With r2SCAN+rVV10, we obtain for CsPbI2Br perovskite [P4/mmm] an E_form of -1.2 eV/atom.
With r2SCAN, we obtain for monoclinic NaLu2NF4 [C2/c] an E_form of -3.3 eV/atom.
Calculations on rhombohedral Cs3Ru2Cl9 [R3m] with r2SCAN+U yield an E_form of -1.5 eV/atom.
With r2SCAN, we obtain for CsBF4 [Pnma] an E_form of -3.3 eV/atom. In the lab, it shows a formation enthalpy of -1888 kJ/mol (298.15 K, National Bureau of Standards critical evaluation of thermochemical measurements).
Calculations on tetragonal ScIr4Al8 [I4/mmm] with PBE yield an E_form of -0.7 eV/atom.
With r2SCAN, we obtain for orthorhombic La3Au4Ge4 [Immm] an E_form of -0.8 eV/atom.
With r2SCAN, we obtain for orthorhombic Ba3(ClO4)2Cl4 [Imm2] an E_form of -1.5 eV/atom.
With r2SCAN, we obtain for hexagonal CaLaAu2Ge2 [P-6m2] an E_form of -0.9 eV/atom.
With PBEsol, we obtain for monoclinic CuFeO(PO4) [C2/c] an E_form of -1.5 eV/atom.
Calculations on tetragonal BaCu2GeP3 [P4_2/mmc] with r2SCAN yield an E_form of -0.5 eV/atom.
With r2SCAN+U, we obtain for triclinic manganese chromate [P-1] an E_form of -1.9 eV/atom.
With r2SCAN, we obtain for tetragonal UZr2O6 [P4_2/nmc] an E_form of -3.6 eV/atom.
With r2SCAN, we obtain for tetragonal K2LaRu2O7 [I4/mmm] an E_form of -1.9 eV/atom.
Calculations on Cu3AgP8 [P-1] with HSE06 yield an E_form of -0.2 eV/atom.
With r2SCAN, we obtain for monoclinic Sr3CaCu2 [Pm] an E_form of 0.0 eV/atom.
With r2SCAN+U, we obtain for rhombohedral FePdO2 [R-3m] an E_form of -1.2 eV/atom.
With r2SCAN+U, we obtain for monoclinic FeCr(BO3)2 [P2_1/c] an E_form of -2.4 eV/atom.
Calculations on NaMoF4 [P21/c] with r2SCAN+U yield an E_form of -2.9 eV/atom.
With r2SCAN, we obtain for BeTaN2 [P63mc] an E_form of -1.1 eV/atom.
Calculations on Zr6NiSb2 [P-62m] with r2SCAN yield an E_form of -0.7 eV/atom.
Calculations on tetragonal TaPO2N2 [P4_322] with r2SCAN+rVV10 yield an E_form of -1.8 eV/atom.
With r2SCANh, we obtain for NaZn4AsP2 [R-3m] an E_form of -0.4 eV/atom.
With r2SCAN+U, we obtain for tetragonal Sr2FeTiO6 [P4/mmm] an E_form of -2.8 eV/atom.
Calculations on trigonal BaSr2As2 [P-3m1] with r2SCAN yield an E_form of -1.4 eV/atom.